Calculations on ordered Sn₀.₂₅Si₀.₇₅ (P3m1) (+3.6% axial strain along [11̄00] at fixed cross-section) with DFT (r2SCAN) (remark: without LO-TO splitting) yield a highest-frequency Γ mode without LO–TO splitting of 455 cm-1. With PET-OMat-S (machine-learned potential), we obtain for the calcium bismuth lead nitride Ca₆BiPbN₂ (Fm3̄m) (remark: without LO-TO splitting) a highest-frequency Γ mode without LO–TO splitting of 369 cm-1. Calculations on 2H-Si₀.₅Ge₀.₅ with DFT (LDA) (remark: without LO-TO splitting) yield a highest-frequency Γ mode without LO–TO splitting of 413 cm-1. In the lab, Si0.5Ge0.5 (diamond-type random alloy, Fd-3m) shows a highest zone-centre phonon of 490 cm⁻¹ (film, 300 K, Raman scattering). Calculations on InGaS2 (P-6m2) (+3% biaxial strain in the (0001) plane) with r2SCAN+rVV10 (remark: without LO-TO splitting) yield a highest-frequency Γ mode without LO–TO splitting of 321 cm-1. With DFT-PBEsol, we obtain for YGa₃ intermetallic (Pm3̄m) (pressurized to 10 GPa) (remark: without LO-TO splitting) a highest-frequency Γ mode without LO–TO splitting of 253 cm-1. With MACE-MPA-0 (machine-learned potential), we obtain for the aluminum tantalum oxide AlTaO₄ (Pbcn) (under biaxial strain of +0.8% in the (010) plane) (remark: without LO-TO splitting) a highest-frequency Γ mode without LO–TO splitting of 801 cm-1. Calculations on CuAl₅ intermetallic (P3̄m1) (uniaxial strain ∥ [0001]: -4.5%) with DFT-PBEsol (remark: without LO-TO splitting) yield a highest-frequency Γ mode without LO–TO splitting of 341 cm-1. Calculations on Mn₅Fe₃ intermetallic (I4/mmm) with MEAM (force field) (remark: without LO-TO splitting) yield a highest-frequency Γ mode without LO–TO splitting of 230 cm-1. With PET-OMat-S (machine-learned potential), we obtain for WMo2N3 (P-6m2) (remark: without LO-TO splitting) a highest-frequency Γ mode without LO–TO splitting of 575 cm-1. With DFT-PBEsol, we obtain for ordered Ge₀.₅Si₀.₅O₂ (Cmmm) (uniaxial strain ∥ [001]: -2%) (remark: without LO-TO splitting) a highest-frequency Γ mode without LO–TO splitting of 885 cm-1. With PET-MAD-S 1.6 (machine-learned potential), we obtain for α-CTa₂ (under biaxial strain of -2.4% in the (0001) plane) (remark: without LO-TO splitting) a highest-frequency Γ mode without LO–TO splitting of 628 cm-1. With GFN1-xTB (tight binding), we obtain for the indium scandium nitride In₅ScN₆ (Pmm2) (remark: without LO-TO splitting) a highest-frequency Γ mode without LO–TO splitting of 613 cm-1.